Computed values

compound	symmetry	system	method	remark	result	observed
Sr3CaNi4C4	I-42m	-	v2-sregTM	-	calculated band gap 0.00 eV	-
monoclinic Ba3Mg3Pd3Zn2Cd	Cm	-	PBEsol	-	bulk modulus 39 GPa	-
tetragonal ZrAgAl2	P4/mmm	-	r2SCAN	-	resistivity from phonons at 300 K (in the basal plane) 15.85 μΩ cm; resistivity from phonons at 300 K (along c) 10.16 μΩ cm; electron-phonon coupling constant λ 0.247; electrons' mean free path at 300 K 12.62 nm	-
tetragonal Cs2HgSnTe4	I-42m	-	LDA	-	energy of formation -0.59 eV per atom	-
antiperovskite Sr3SnO	Pm-3m	-	HSEsol	-	volume 26.4 Å³ per atom	-
monoclinic CsGaTe2	C2/c	-	MACE-MPA-0 (machine-learned potential)	-	volume 44.3 Å³ per atom	-
rhombohedral SrCdAsI	R-3m	+2% (0001) biaxial strain, out-of-plane dimension fixed	rVV10	-	calculated smallest direct gap 0.329 eV	-
antifluorite lithia	-	uniaxial strain ε = +4.5% along [111]	GW (G₀W₀@PBE)	-	calculated smallest direct gap 7.507 eV	-
Ba2HfPdO6	Fm-3m	-	r2SCAN	doubtful	hole mass (harmonic mean over directions) 2.684 m_e	-
BiSeBr	P21/m	+3.38% shear strain between [010] and [100]	HSE06+D3	-	mean distance to the nearest neighbour 2.887 Å; shortest distance from Br to its first shell of neighbours 3.058 Å; longest distance from Br to its first shell of neighbours 3.102 Å	-
tetragonal strontium hafnium oxide	I4/mcm	-	PBEsol	-	lowest optical phonon at the zone centre (negative if imaginary) -79.48 cm⁻¹; mean electronic relative permittivity 4.485; long-wavelength refractive index (mean over directions) 2.118; birefringence (extraordinary less ordinary index) 0.034	-
trigonal SrBi2O6	P-31m	-	DD-r2SCANH	-	calculated band gap 3.72 eV	optical gap 2.0 eV (diffuse reflectance)
monoclinic Zr4CB3	P2/m	-	r2SCAN	-	volume 14.3 Å³ per atom	-
tetragonal Zr7Mo	P4/mmm	-	PET-OMat-S (machine-learned potential)	-	elastic constant C11 106.9 GPa; elastic constant C12 76.37 GPa; elastic constant C13 80.95 GPa; elastic constant C33 92.98 GPa; elastic constant C44 -2.20 GPa	-
NaCdP	P-6m2	-	r2SCAN	-	density 3.799 g/cm³; mean distance to the nearest neighbour 2.782 Å; lattice constant a 4.319 Å; lattice constant c 4.502 Å; mean distance from the Na site to its 12 nearest neighbours 3.359 Å	-
tetragonal LaPtIn3	I4mm	-	BEEF-vdW	-	bulk modulus 62 GPa	-
tetragonal BaLaAuO4	I4mm	-	OFR2	-	density of states within about 0.2 eV of the Fermi level 0.396 states/eV per atom	-
rhombohedral Sc2SnN	R-3m	-	r2SCAN	-	volume 17.0 Å³ per atom	-
trigonal HgB2C8N8	P-3m1	(0001) biaxial strain, ε = +1.5%	r2SCAN+D3(BJ)	without LO-TO splitting	top optical phonon 2333 cm⁻¹	-
In2Ga5N4As3	Cm	-	r2SCAN+SOC	-	calculated band gap 0.00 eV	-
GaP	Pa-3	-	LDA	doubtful: it includes the strain energy of another functional's geometry	energy of formation -0.25 eV per atom	GaP (zincblende, F-43m): formation enthalpy -100.4 kJ/mol (298.15 K)
NbTeSe4	C2/c	-	LDA	-	density of states within about 0.4 eV of the Fermi level 0.511 states/eV per atom	-
tetragonal ZrCoNiSi2	I-4m2	-	SCAN	doubtful: it includes the strain energy of another functional's geometry	energy of formation -0.84 eV per atom	-
BaZrS3	Cmmm	-	MACE-MPA-0 (machine-learned potential)	without LO-TO splitting	top optical phonon 347 cm⁻¹	-
trigonal BeZn2Se2Te	P3m1	-	rMS-RPBEl	-	calculated band gap 1.61 eV	-
tetragonal LiIn2AsTe2	I-4m2	-	r2SCAN	without LO-TO splitting	top optical phonon 324 cm⁻¹	-
cubic MgNbCuNi	F-43m	-	r2SCAN	-	volume 14.3 Å³ per atom	-
Ga2AlP2As	Cm	+1.6% uniaxial strain along [100], other dimensions held	PBEsol	doubtful	mean electronic relative permittivity 10.68; long-wavelength refractive index (mean over directions) 3.268	-
MnCo2Pb3	Cmmm	on the lattice of MnCo2Sn3	HSE06	doubtful: it relaxed to a cell whose proportions differ from the given one's by over 8%; without LO-TO splitting	top optical phonon 257 cm⁻¹	-
cubic LiCu3TiS4	P-43m	-	HSE06	-	calculated band gap 2.60 eV	band gap 2.23 eV (powder, diffuse reflectance)
monoclinic Hf2ZrSe4S2	Cm	-	r2SCAN	-	volume 25.0 Å³ per atom	-
hexagonal HgCdSSe	P63mc	-	HSE06	without LO-TO splitting	top optical phonon 281 cm⁻¹	-